| crystal | space group | case | functional | remark | result | observed |
|---|---|---|---|---|---|---|
| Na3Al(BO3)2 | P-3m1 | - | r2SCAN meta-GGA | - | magnetic moment 0.00 μB/atom | - |
| Os3As2P4 | Pnnm | - | r2SCAN meta-GGA | - | volume 15.5 Å³/atom | - |
| Ag2SiF6 | P-3m1 | - | HSE06 hybrid DFT | - | calculated band gap 4.48 eV | - |
| calcium hydroxide chloride | P63mc | - | r2SCAN+rVV10 | - | calculated least direct gap 5.85 eV | - |
| NaNi3O6Br | P3 | - | r2SCAN+rVV10 | - | calculated least direct gap 0.56 eV | - |
| Ag4AuSbTe4 | Cmc21 | - | r2SCAN+rVV10 | - | calculated band gap 0.11 eV | - |
| Tl2SnTe2 | R-3m | - | r2SCAN+rVV10 | - | bulk modulus 29 GPa | - |
| tetragonal LiMnO2 | I41/amd | - | r2SCAN meta-GGA | - | magnetic moment 0.00 μB/atom | - |
| SiC3H9Cl | P21/m | - | r2SCAN+D4 | - | density 1.17 g/cm³; energy above competing phases 10 meV/atom | - |
| niobium monoboride | Pnma | - | DFT (PBE) | - | formation energy -0.79 eV/atom | - |
| Cu2HfO4 | I41/a | - | r2SCAN meta-GGA | - | volume 10.1 Å³/atom | - |
| KNi2Te2 | I4/mmm | - | r2SCAN meta-GGA | the magnetic order is undecided | magnetic moment 0.00 μB/atom | - |
| uranium diantimonide | P4/nmm | - | r2SCAN meta-GGA | - | density 9.53 g/cm³; energy above competing phases -58 meV/atom; cohesive energy 4.07 eV/atom; states at Fermi level 0.50 per eV per atom | density 10.04 g/cm³ (tetragonal) |
| SbBO3 | P21/c | no spin | r2SCAN meta-GGA | - | calculated band gap 4.14 eV | - |
| holmium monosulfide | Fm-3m | - | DFT (PBE) | - | shear modulus 44 GPa; Young's modulus 115 GPa | - |
| Ti4AlSnC2 | P-6m2 | - | r2SCAN meta-GGA | - | formation energy -0.79 eV/atom | - |
| NaTiSi2O6 | C2/c | - | r2SCAN meta-GGA | - | density 3.38 g/cm³; energy above competing phases -15 meV/atom; cohesive energy 6.17 eV/atom | - |
| FeScTiS4 | Imma | - | r2SCAN meta-GGA | - | formation energy -1.49 eV/atom | - |
| HgZn2FeS4 | P-4m2 | - | HSE06 hybrid DFT | - | calculated band gap 2.11 eV | - |
| KNaFe2O4 | Pc | - | DFT (PBE) | - | volume 15.6 Å³/atom | - |
| KMnO2 | P21/m | - | r2SCAN+U+rVV10 | - | lead of parallel spins over the best other order -46.7 meV per magnetic atom | - |
| Ag2PtBr5 | P-1 | - | r2SCAN+rVV10 | - | volume 26.2 Å³/atom | - |
| Li2PtAl | F-43m | - | r2SCAN meta-GGA | - | formation energy -0.73 eV/atom | - |
| Ho4Tl3 | I-43d | - | DFT (PBE) | 4f moments left out | magnetic moment 0.00 μB/atom | - |
| ReTcCl8 | Pc | - | r2SCAN+rVV10 | - | largest atomic moment 1.62 μB; magnetisation 0.00 T | - |
| 2H-barium manganese trioxide | P63/mmc | - | r2SCAN+rVV10 | - | largest atomic moment 2.38 μB; magnetisation 0.00 T; lead of parallel spins over the best other order -168 meV per magnetic atom | ordered moment 1.31 μB (for Mn, 1.7 K, neutron powder diffraction) |
| Mg3RuP2 | Pn-3m | - | DFT (PBE) | - | formation energy -0.26 eV/atom | - |
| Ba4FeO5 | P4/nmm | - | r2SCAN+U | - | density 5.97 g/cm³ | - |
| KMn2O5 | P-1 | - | DFT (PBE) | - | magnetic moment 0.13 μB/atom | - |
| CaZn(CO3)2 | P-4 | - | HSE06 hybrid DFT | - | calculated band gap 5.78 eV | - |
| ZnIn2P2 | Cm | - | r2SCAN+rVV10 | - | formation energy -0.14 eV/atom | - |
| GeI2 | P63mc | - | r2SCAN+D4 | - | formation energy -0.31 eV/atom | GeI2 (P-3m1): formation enthalpy -77.83 kJ/mol (powder, 298 K, solution calorimetry) |